DFT results

According to r2SCAN0, B20 MnSi (P213) has a net magnetization of 0.0 μB per atom. When it is measured, the saturation moment per atom is 0.2 μB (cubic B20, single crystal, SQUID magnetometry).

According to vdW-DF-cx, the Ce-Al compound Ce₃Al (P6₃/mmc) has a net magnetization of 0.3 μB per atom.

At the HSEsol level, L21 GaNi₂V shows a net magnetization of 0.2 μB per atom.

According to MS2, the zirconium germanide Zr₅Ge₃ (P6₃/mcm) has a net magnetization of 0.0 μB per atom.

According to DFT (PBE), EuIr2Si2 (I4/mmm) (remark: in its own antiferromagnetic order) has a net magnetization of 0.0 μB per atom.

According to SCAN, CuSO₄ (copper sulphate) (Pnma) (remark: in its own antiferromagnetic order) has a net magnetization of 0.0 μB per atom.

According to AM05, CeP₂S₇Tl₂ (P2₁/c) (remark: it relaxed far from the starting structure) has a net magnetization of 0.1 μB per atom.

According to rev-vdW-DF2, 1T-nickel ditelluride (P3̄m1) has a net magnetization of 0.0 μB per atom.

At the optB88-vdW level, CrBr3 (R-3) shows a net magnetization of 0.8 μB per atom. As measured, CrBr3 (R-3) has a saturation moment per atom of 0.75 μB (layered rhombohedral, magnetization).

At the DFT (PBEsol) level, tetragonal pentamolybdenum trisilicide shows a net magnetization of 0.0 μB per atom.

According to vdW-DF2, marcasite-type FeSe2 (Pnnm) has a net magnetization of 0.0 μB per atom.

According to BLYP, Fe₂(SeO₃)₃ (iron(III) selenite) (P6₃/m) (remark: in its own antiferromagnetic order) has a net magnetization of 0.0 μB per atom.